PbSi5C6 (Pmm2)
functional: GLLB-SC
hole effective mass m_h* harmonically averaged over directions: 0.725 mₑ

Mg5ZnS2Te4 (P3m1), +1.2% biaxial strain in the (0001) plane
functional: PET-MAD-S 1.6 (machine-learned potential)
strain-induced change in total energy: 1.977 meV atom⁻¹
mean in-plane stress σ_∥ (positive = tensile): 0.914 GPa

PtSe₂I₆ (P1̄)
functional: rVV10
G_H: 7.02 GPa
E_VRH: 18.48 GPa
polycrystalline Poisson's ratio ν (Hill average): 0.317

AuNb₇ (P4/mmm), at a pressure of 4 GPa
functional: r2SCAN+SOC
mean atomic volume: 17.5 A^3/atom

Cu₃FeC₆N₆ (P3̄1m)
functional: DFT-PBEsol
min. optical phonon freq. at Γ (imag. as negative): -49.54 cm^-1

magnesite (MgCO₃) (R3̄c), [11̄00] axis strained uniaxially by -1.5%
functional: ωB97X
calculated minimum direct band gap: 13.04 eV

LaHTe₂ (P2₁/m)
functional: DFT-PBEsol
formation enthalpy: -0.88 eV atom⁻¹

CN2OS2 (P212121)
functional: rVV10
G_H: 5.42 GPa
E_VRH: 14.31 GPa
polycrystalline Poisson's ratio ν (Hill average): 0.321

ordered Cd₀.₂₅Zn₀.₇₅Se (Pm)
functional: GW (G₀W₀@HSE06)
calculated minimum direct band gap: 2.503 eV
measured: Cd0.25Zn0.75Se (alloy, F-43m): band gap = 2.46 eV (film, 15 K, photoluminescence)

InKRb₂Br₄ (P2/m)
functional: DFT-HSE06
cell parameter a: 8.356 angstrom
unit-cell edge length b: 4.834 angstrom
lattice constant c: 8.376 angstrom
ρ_calc: 3.354 g/cm^3
mean nearest-neighbor separation: 3.388 angstrom
conventional unit cell angle β: 109.4 deg

ordered Mg₀.₇₅Zn₀.₂₅O (Pmmm), under biaxial strain of -2.4% in the (001) plane
functional: PET-OMAD-S (machine-learned potential)
mean atomic volume: 9.1 A^3/atom

IrCu8 (I4/mmm), +0.75% uniaxial strain along [110]
functional: DFT-HSE06
calculated bandgap: 0.00 eV

GaIn₄PAs₄ (R3m)
functional: DFT-r2SCAN
formation enthalpy: -0.39 eV atom⁻¹

Pt₂S₂SeTe (Pm), shear strain of +2.25% between the [010] and [100] directions
functional: HSE06+D3(BJ)
calculated bandgap: 0.00 eV

1T-TaSe₂, [11̄00] axis strained uniaxially by +2%
functional: rev-vdW-DF2
DOS near E_F (about ±0.2 eV): 0.556 states/eV per atom
Fermi-surface average of v_F: 4.939 10⁵ m/s
strain-induced change in total energy: 3.581 meV atom⁻¹
uniaxial tensile stress (negative in compression): 2.434 GPa

AuSn2Sb (R-3m), +3% biaxial strain in the (0001) plane, other dimensions held
functional: DFT-r2SCAN
min. optical phonon freq. at Γ (imag. as negative): 55.25 cm^-1

ZnCd2Al3Bi3Se3 (Cm)
functional: DFT-PBEsol
calculated bandgap: 0.00 eV

La3Se2SF3 (R32), on the lattice of Y3Se2SF3
functional: optPBE-vdW
calculated minimum direct band gap: 1.228 eV

ordered Cd₀.₈Hg₀.₂Te (R3m), shear strain of +4.5% between the [112̄0] and [0001] directions
functional: DFT-PBEsol
strain-induced change in total energy: 2.639 meV atom⁻¹
τ: 0.549 GPa

AlB₂N₃ (P4̄m2), under biaxial strain of +0.5% in the (001) plane
functional: PET-OMAD-S (machine-learned potential)
mean atomic volume: 7.3 A^3/atom

ZnMg₃SeTe₃ (Cm), under biaxial strain of +1.5% in the (100) plane
functional: DFT-HSE06
maximum first-shell Se–neighbour separation r_max: 2.666 angstrom
out-of-plane strain normal to (100): -1.075 %

Cs2SnZn2Te4 (C2/m)
functional: DFT-HSE06
remark: without LO-TO splitting
ω_max(Γ): 193 cm^-1

BiSc₄Sb₃S₄ (I4mm)
functional: DFT-r2SCAN
formation enthalpy: -1.37 eV atom⁻¹

TaBiSrBaO₆ (R3)
functional: DFT-r2SCAN
remark: doubtful
hole effective mass m_h* harmonically averaged over directions: 0.536 mₑ

BaSrAgZn (R3m)
functional: SevenNet-l3i5 (machine-learned potential)
formation enthalpy: -0.29 eV atom⁻¹

β-SiC, under biaxial strain of +3% in the (111) plane
functional: HSE06+BSE
refractive index at λ = 589 nm from the Bethe–Salpeter equation: 2.804
measured: unstrained SiC (cubic, F-43m): refractive index = 2.65 (at 589 nm)

Ga₃InTe₃S (P3m1), at a pressure of 0.5 GPa
functional: MACE-MPA-0+D3(BJ) (machine-learned potential)
remark: without LO-TO splitting
ω_max(Γ): 262 cm^-1

Pd₂LaEuSb₂ (P3̄m1)
functional: HISS
remark: without LO-TO splitting
ω_max(Γ): 196 cm^-1

CaB₂ZrO₆ (R3̄c)
functional: DFT-r2SCAN
formation enthalpy: -3.16 eV atom⁻¹

SnRuTaLi (F4̄3m)
functional: DFT-HSE06
calculated minimum direct band gap: 2.047 eV

Rb2Mg2AsBi (P4mm)
functional: PET-OMat-S (machine-learned potential)
mean atomic volume: 33.3 A^3/atom

Hf₄ON (Cmmm), using the Hf₄CN cell parameters
functional: DFT-PBEsol
DOS near E_F (about ±0.2 eV): 0.401 states/eV per atom
directionally averaged bare plasma frequency: 3.680 eV
direction-averaged ρλ: 17.28 10⁻¹⁶ Ω m²